Calculations on FeYSi [P4/nmm] with DFT (r2SCAN) yield a unit-cell parameter a of 4.039 Å, a lattice constant c of 6.462 Å, a density ρ of 5.446 g/cm³ and an average distance from each atom to its closest neighbor of 2.495 Å. In experiments on it, c = 6.8 Å (powder).
With DFT (r2SCAN), we obtain for Ni5Ta [F-43m] (+2.4% strain along the [111] axis, no transverse cell relaxation) (remark: without LO-TO splitting) a maximum zone-center phonon frequency (no LO-TO splitting) of 443 1/cm.